Computed values

- Ag1 Al1 Se2 (space group #166): HSE12 computed band-gap energy 2.12 eV [experiment: Ag1 Al1 Se2 (I-42d): band gap = 2.55 eV]
- Pd5 Pt4 Zn1(110) surface (space group #47), 4.5 Å thick layer: HSE06 hybrid DFT computed band-gap energy 0.00 eV